DFT-HSE06 predicts that Pb$_{2}$ZrTiO$_{6}$ in #160 has a calculated minimum direct band gap of 4.243 eV.

As measured, unstrained KI (rock salt, Fm-3m) has a band gap of 6.34 eV (mostly low-temperature values). GW (G0W0 from LDA) predicts that KI in Fm-3m (-1.5% uniaxial strain along [110], other dimensions held) has a calculated minimum direct band gap of 6.055 eV.

GW (G0W0 from PBE) gives Se$_{5}$S in #1 (+2% axial strain along [001] at fixed cross-section) a calculated minimum direct band gap of 1.869 eV.

LDA+U predicts that 1:2 ordered perovskite Ba$_{3}$ZnTa$_{2}$O$_{9}$ has a calculated minimum direct band gap of 3.543 eV.

HSEsol gives a free-standing 2D crystal of GaAlO$_{3}$ a calculated minimum direct band gap of 3.751 eV.

DFT-PBEsol gives Co3O4 in Fd-3m (at 4.5 GPa) a calculated minimum direct band gap of 0.181 eV.

GW (G0W0 from LDA) gives zinc-blende BeS in F-43m (-3% uniaxial strain along [001]) a calculated minimum direct band gap of 7.166 eV.

GLLB-SC gives GaAl$_{2}$As$_{3}$ in #156 a calculated minimum direct band gap of 1.678 eV.

Experimentally, MgZnO2 (alloy, P63mc) has a band gap of 4.5 eV (film). PBE+D3 gives MgZnO$_{2}$ in #166 (+2.4% [0001] uniaxial strain) a calculated minimum direct band gap of 2.729 eV.

DFT-r2SCAN predicts that Ge$_{3}$Si$_{3}$N$_{8}$ in #159 (ε$_{biax}$ = +2% in the (0001) plane) has a calculated minimum direct band gap of 3.701 eV.

DFT-PBEsol predicts that Al4PAs3 in Pmm2 (+3% biaxial strain in the (001) plane) has a calculated minimum direct band gap of 1.037 eV.

Experimentally, Cu2ZnSiTe4 (tetragonal, I-42m) has a band gap of 1.47 eV. mBJ predicts that Cu$_{2}$ZnSiTe$_{4}$ in #82 has a calculated minimum direct band gap of 1.099 eV.

DFT-PBEsol gives SnGe5N8 in Pm (-2.4% biaxial strain in the (001) plane) a calculated minimum direct band gap of 1.630 eV.

DFT-PBEsol gives In$_{6}$CrO$_{12}$ in #148 a calculated minimum direct band gap of 1.060 eV.

HSE06@PBE predicts that ZnAl$_{2}$O$_{4}$ spinel in #227 (ε$_{biax}$ = -2.4% in the (001) plane) has a calculated minimum direct band gap of 6.182 eV.

GW (G0W0 from PBE) predicts that Al$_{3}$AsP$_{2}$ in #156 has a calculated minimum direct band gap of 3.156 eV.